{"formula": "rock-salt AgCl", "sg": "Fm-3m", "case": "-1.5% uniaxial strain along [001]", "measured": "unstrained AgCl (Fm-3m): band gap = 3.0 eV", "xc": "DFT (LDA)", "calculated bandgap [eV]": 0.4}
{"formula": "wurtzite Si0.5Ge0.5", "sg": "P63mc", "case": "external pressure of 2 GPa", "measured": "Si0.5Ge0.5 (alloy, amorphous): optical gap = 1.43 eV (film, hydrogenated a-Si,Ge:H, about 50 at.% Ge, magnetron sputtered, Tauc plot)", "xc": "PBE0@PBE", "calculated bandgap [eV]": 1.5}
{"formula": "ordered KCl0.5I0.5", "sg": "R-3m", "xc": "HSE06@PBE", "calculated bandgap [eV]": 4.6}
{"formula": "Co2Pt4Ge3", "sg": "Amm2", "xc": "optB88-vdW", "calculated bandgap [eV]": 0.0}
{"formula": "hexagonal La2O3", "case": "+2% equibiaxial strain in (0001)", "measured": "unstrained La2O3 (P-3m1): band gap = 6.0 eV (approximate)", "xc": "hybrid DFT (HSE06)", "calculated bandgap [eV]": 5.0}
{"formula": "GaAlN2", "sg": "P3m1", "xc": "DFT-PBEsol", "calculated bandgap [eV]": 2.7}
{"formula": "Pt2Co2Fe", "sg": "I4/mmm", "case": "in the FeCo2Ni2 lattice", "xc": "DFT-PBE", "calculated bandgap [eV]": 0.0}
{"formula": "ordered In0.5Al0.5Sb", "sg": "I-42d", "case": "+2% equibiaxial strain in (001)", "xc": "PBE+D4", "calculated bandgap [eV]": 0.3}